Calculated properties

Compound, Space group, System, Method, Remark, Result, observed
NaBiTi2O6, P4mm, -, DFT-LDA, doubtful: it includes the strain energy of another functional's geometry, relative total energy (C2/m phase taken as zero) -74.18 meV/atom, -
Sr2TiSnO6, I4/m, -, GGA-PBEsol, -, ΔE_f -2.81 eV per atom, -
Ni2GaAs, Pmc21, +1.5% shear deformation between [010] and [001], GGA-PBE, -, DOS within ~0.2 eV of E_F 0.375 states/eV per atom; energy difference ΔE with respect to the unstrained lattice 0.875 meV/atom; shear stress σ_s 1.367 GPa, -
ZrGeSi4N8, Pm, -, GGA-PBE, -, calculated lowest direct bandgap 2.603 eV, -
ScBiSe2Te, -, 2D sheet, GGA-PBE, doubtful, ionization energy 6.23 eV, -
FeB2, P6/mmm, +2.4% strain applied along the [0001] axis, GGA-PBE, -, DOS within ~0.2 eV of E_F 0.810 states/eV per atom; avg. Fermi velocity v_F 2.760 10⁵ m/s; spin polarisation in the vicinity of the Fermi level -58.03 %; maximum atom-resolved spin moment 0.680 μ_B, -
α-cristobalite SiO2, P41212, +2.4% biaxial strain in the (001) plane, PET-MAD-S 1.6+D3(BJ) (machine-learned potential), -, V/N 14.5 A^3/atom, unstrained SiO2 (P41212): volume = 14.27 Å³/atom (diffraction)
WO3, Pm-3m, +1.2% uniaxial strain along [111], r2SCAN meta-GGA, -, calculated lowest direct bandgap 1.990 eV, "unstrained WO3 (P21/c): smallest direct gap = 3.5 eV (direct optical gap, photoelectrochemical)"
TaCu5, P6322, -, EAM (force field), -, bulk modulus K 132 GPa, -
Ga4PAsSb2, Pm, -, GGA-PBE, -, ΔE_f -0.24 eV per atom, -
LaYNb2O8, C2, -0.5% strain applied along the [010] axis, GGA-PBE, -, energy difference ΔE with respect to the unstrained lattice 0.128 meV/atom; uniaxial stress (tension positive) -0.681 GPa, -
KCl, -, -, GGA-PBEsol, -, calculated lowest direct bandgap 5.092 eV, "band gap = 8.5 eV (NaCl structure, approximate value)"
ZrSnS4, P2/m, -2% uniaxial strain along [001], PET-OMAD-S+D3(BJ) (machine-learned potential), -, V/N 20.7 A^3/atom, -
Al4SbPAs2, Pm, -0.75% uniaxial strain along [001], GFN1-xTB (tight binding), without LO-TO splitting, highest Γ-point phonon frequency 415 cm⁻¹, -
GeSi3O8, Fmm2, at 3 GPa, r2SCAN meta-GGA, -, CBM effective mass 0.63 m_0, -
Pb2ZrTiO6, P4/mmm, -, mBJ, doubtful, CBM effective mass 1.03 m_0, -
VNbCN, P3m1, +3% (0001) biaxial strain, GGA-PBEsol, -, calculated electronic band gap 0.00 eV, -
Ge2SbScTe5, P3m1, +2% strain applied along the [1-100] axis, rev-vdW-DF2, -, lattice parameter a 4.272 angstrom; lattice parameter c 16.97 angstrom; calculated density 5.957 g cm⁻³; nearest-neighbor distance averaged over all atoms 2.915 angstrom; d_min(Ge–first shell) 2.877 angstrom; d_max from Ge to its first coordination shell 3.158 angstrom, -
Pt2Pd2GeSi, Cm, -, r2SCAN+rVV10, -, DOS within ~0.4 eV of E_F 0.314 states/eV per atom, -
CuZnO2, C2/m, -, r2SCAN meta-GGA, -, calculated density 7.050 g cm⁻³; nearest-neighbor distance averaged over all atoms 2.095 angstrom; lattice parameter a 9.958 angstrom; lattice constant b 3.008 angstrom; lattice parameter c 5.150 angstrom; β (conventional cell) 100.6 °, -
NbO2, I41/amd, -1% biaxial strain in the (001) plane, RPBE, -, V/N 12.1 A^3/atom, unstrained NbO2 (I41/a): volume = 11.68 Å³/atom (diffraction)
B2 ScRu, Pm-3m, +1.5% biaxial strain in the (001) plane, GGA-PBE, -, calculated density 7.172 g cm⁻³; nearest-neighbor distance averaged over all atoms 2.801 angstrom; d_min(Ru–first shell) 2.801 angstrom; d_max from Ru to its first coordination shell 2.801 angstrom; lattice strain perpendicular to the (001) planes -1.082 %, "unstrained ScRu (B2, Pm-3m): density = 7.4 g/cm³"
IrSbTe, Pca21, -, GGA-PBEsol, doubtful, ΔE_f -0.44 eV per atom, -
MgCdSSe, P3m1, -2.4% biaxial strain in the (10-10) plane, AM05, -, V/N 25.4 A^3/atom, -